DFT results

1. InAlN2, (010) thin film, thickness t ≈ 12 Å (ordered-cell indices), Ga substitution at the outermost In sites: DFT-r2SCAN ionization potential (IP) 5.74 eV
2. diamond-cubic germanium (001) surface, 17.1 Å slab, dangling bonds saturated with H: r2SCAN+D3(BJ) calculated direct band gap 1.072 eV
3. cubic copper (Cu) [#225], neutral lattice vacancy (VCu), supercell size: 27 atoms: PBE+D3 DOS near E_F (about ±0.4 eV) 0.271 states/eV per atom
4. Co2Al5 [P63/mmc], Ni substituting for Al (next to 10 Al and 3 Co), 1 in 20: DFT-PBEsol ΔE_sub 0.60 eV
5. monoclinic Re2SiGe [#4]: PET-OMAD-S (machine-learned potential) cell volume per atom 14.0 Å^3/atom
6. orthorhombic In2GaPSb2 (010) surface [#44], film 13.3 angstroms in thickness: DFT-PBE surface energy σ 0.38 J m⁻²
7. monoclinic MoSSe [#8], freestanding sheet, 2 layers thick: PBE+D3(BJ) (remark: doubtful) electron affinity (EA) 3.74 eV
8. trigonal GaAlN2 (11-20) surface [#156], film 7.9 angstroms in thickness: r2SCAN+D3(BJ) electron affinity (EA) 3.41 eV
9. rhombohedral InGaTe2 [#166]: DFT-PBEsol cell volume per atom 26.8 Å^3/atom
10. MoSeTe [R3m], sheet, 1 layer: MACE-MPA-0+D3(BJ) (machine-learned potential) cleavage energy 0.57 J m⁻²
11. smithsonite (zinc carbonate): DFT-PBE cell volume per atom 9.7 Å^3/atom [expt.: volume 9.39 Å³/atom (diffraction)]
12. hexagonal CdZn2O3 [#186], neutral Cd-site vacancy (VCd), supercell size: 36 atoms: PBE+D3 (remark: doubtful: the moment doesn't fit the electron count, so bands are partly filled on this k-mesh) calculated occupied-unoccupied gap 0.000 eV